DFT results

Formula; Space group; Case; Method; Remark; Result; measured
NaYP4O12; C2/c; -; DFT-HSE06; -; computed energy band gap 7.37 eV; -
Sc2CoGeSi; C2/m; -; DFT-r2SCAN; the magnetic order is undecided; "maximum on-site magnetic moment 0.74 μ_B; saturation magnetization 0.00 T; magnitude of the spin polarization at the Fermi level 0.00 %; E(lowest non-FM order) − E(FM) -1 meV per magnetic atom"; -
copper magnesium aluminum selenide CuMg2AlSe4; I-42m; -; an optimally tuned hybrid with spin-orbit coupling; -; computed energy band gap 3.17 eV; -
Li5InS4; P21/m; -; DFT-HSE06; -; computed energy band gap 3.53 eV; -
Zn2SiSe4; I-42m; -; AMSET without the carriers' screening of phonons (r2SCAN's bands fitted to HSE06's, with spin-orbit coupling); -; "AMSET hole drift mobility at T = 600 K 5 cm²/(V s); AMSET power factor S²σ at optimal hole doping at 600 K 14.4 μW/(cm K²); p-type Seebeck coefficient S (10¹⁹ cm⁻³, 600 K, AMSET) 551 μV K⁻¹; p-type zT_max at 600 K for an assumed κ_lat 0.63; AMSET-calculated p-type mobility at 600 K along the axis with the second-highest mobility 4 cm²/(V s); intrinsic hole–polar-phonon scattering rate at 600 K 239.5 per ps"; -
Y2O2(O2); P-3m1; -; DFT-r2SCAN; -; heat of formation -3.11 eV per atom; -
intermetallic RuSn2; I4/mcm; -; DFT-r2SCAN; -; compression modulus 133 GPa; -
indium niobium oxide InNb3O9; Pmc2_1; -; HSE06, with a core hole and no reference; -; mean E_B(O 1s) from core-hole HSE06 526.32 eV; -
Pb(HCO2)2; P212121; -; DFT-HSE06; -; computed energy band gap 5.21 eV; -
Pr2W2C3; C2/m; -; r2SCAN, from the Fermi surface; -; average plasma frequency 2.96 eV; -
strontium iron oxide Sr3Fe2O5; Immm; -; HSE06, on the structure from r2SCAN+U, of the electrons alone, at long wavelengths; -; "double refraction 0.213; RI 2.094"; -
zirconium palladium oxide Zr4Pd2O; Fd-3m; -; DFT-PBEsol; -; heat of formation -1.23 eV per atom; -
Ba2Hg3Tl3; Amm2; no spin; DFT-r2SCAN; -; V/N 32.0 Å^3/atom; -
intermetallic Pr4Co2Sn5; C2/m; -; DFT-r2SCAN; -; "mass density 7.48 g/cm3; decomposition energy (negative if stable) 56 meV per atom; density of states at the Fermi level 0.45 per eV per atom"; -
intermetallic ErNiSn4; Cmmm; -; DFT-r2SCAN; -; "modulus of rigidity 38 GPa; Young's modulus 97 GPa"; -
magnesium mercury telluride Mg2HgTe3; Cc; -; DFT-r2SCAN; -; "mass density 5.10 g/cm3; decomposition energy (negative if stable) 11 meV per atom; cohesive energy (E_coh) 2.55 eV per atom"; -
epsilon-NbN; -; -; r2SCAN, intrinsic part, bands filled at 300 K; -; "collinear spin Hall conductivity from r2SCAN with spins parallel to the spin current 334 ħ/e S/cm; r2SCAN SHC -688 ħ/e S/cm"; -
Sc6As5S; C2/m; -; linear response in r2SCAN; -; λ_e-ph 0.14; -
SiSe2; P4_2/nmc; -; PBEsol, with the gap widened to HSE06's; -; "electronic part of the relative permittivity after widening the bandgap to that of HSE06 5.8; static dielectric constant ε_0 with a scissor correction to the HSE06 gap 8.2"; -
potassium lutetium oxide KLuO2; R-3m; -; DFT-HSE06; -; net spin moment 0.00 Bohr magnetons per atom; -
Bi12BO20; I23; -; DFT-r2SCAN; -; net spin moment 0.03 Bohr magnetons per atom; -
sodium ruthenium oxide NaRuO4; I4_1/a; -; DFT-r2SCAN; -; "maximum on-site magnetic moment 0.35 μ_B; saturation magnetization 0.00 T"; -
sulvanite-type Cu3TaS4; -; -; a fit to the RPA's screening (on r2SCAN's bands); -; inverse screening length μ 1.27 Å⁻¹; -
hafnium vanadium chloride HfVCl6; P-31c; -; r2SCAN+U+rVV10; -; computed energy band gap 2.40 eV; -
magnesium chromium selenide MgCr4Se8; F-43m; -; DFT-r2SCAN; -; net spin moment 0.77 Bohr magnetons per atom; -
Sb2TeS2; R-3m; -; strained cells' levels (r2SCAN, without spin-orbit coupling); -; hole deformation potential 4.0 eV; -
mercury fluoride HgF; I4/mmm; -; r2SCAN+D4; -; V/N 18.2 Å^3/atom; volume = 18.25 Å³/atom (diffraction)
barium yttrium copper telluride BaYCuTe3; Cmcm; -; DFT-r2SCAN; -; "min. mode Gruneisen parameter at Γ (wavenumbers over 50 cm⁻¹) 0.51; mode Grüneisen parameter γ_i for the highest zone-centre optical mode 1.07; pressure derivative of the highest zone-centre vibrational frequency 4.79 cm⁻¹ per GPa; maximum phonon frequency ω_max at the Gamma point (no NAC) 172 cm-1; pressure coefficient of the highest-frequency Raman-active mode 4.03 cm⁻¹ per GPa; bulk modulus K under hydrostatic loading 39 GPa"; -
Zn2SnSiN4; Pmn21; temperature: 300, mass of: N, mass: 56.0; Boltzmann equation in r2SCAN, with N's mass set to 56; -; "relative coherence contribution to the lattice thermal conductivity at 300 K (BTE, r2SCAN, one element's mass changed) 0.62 %; 4-phonon to total scattering rate ratio τ_4ph⁻¹/τ_tot⁻¹ for heat-carrying modes with one element's mass rescaled (phonon BTE, r2SCAN, 300 K) 3.5 %; Λ_50 at 300 K (phonon BTE, r2SCAN, mass of one element changed) 198.7 nm; κ_L along a at 300 K (BTE, r2SCAN, one element's mass modified) 27.73 W/(m·K); κ_L along b at 300 K (r2SCAN, phonon BTE, modified mass for one element) 22.05 W/(m·K); r²SCAN Boltzmann transport lattice thermal conductivity κ_lat along c at 300 K with an artificial mass for one element 29.23 W/(m·K)"; -
calcium cadmium arsenide Ca2CdAs2; Cmc2_1; -; DFT-HSE06; -; "computed min. direct gap 1.57 eV; computed band gap including spin-orbit coupling 1.51 eV"; band gap = 1.0 eV (UV/vis absorption)
hafnium titanium silicide HfTiSi4; Amm2; -; Eliashberg theory (on r2SCAN's linear response, with PBEsol's spin-orbit correction); -; "electronic heat capacity coefficient calculated with r2SCAN, after any correction for spin-orbit interaction 3.00 mJ/(mol K²); anisotropic Eliashberg Tc with the r2SCAN functional (incl. SOC correction, if any) 0.0 K; λ_e-ph 0.17; isotropic Migdal–Eliashberg critical temperature 0.0 K; r2SCAN λ⟨ω²⟩ with spin-orbit correction where applied 194 meV²; α²F-weighted log-average phonon energy from r2SCAN, including any correction for SOC 28.8 meV"; -
intermetallic Sr2Ni5Zn5; Cmmm; -; DFT-r2SCAN; -; V/N 15.9 Å^3/atom; -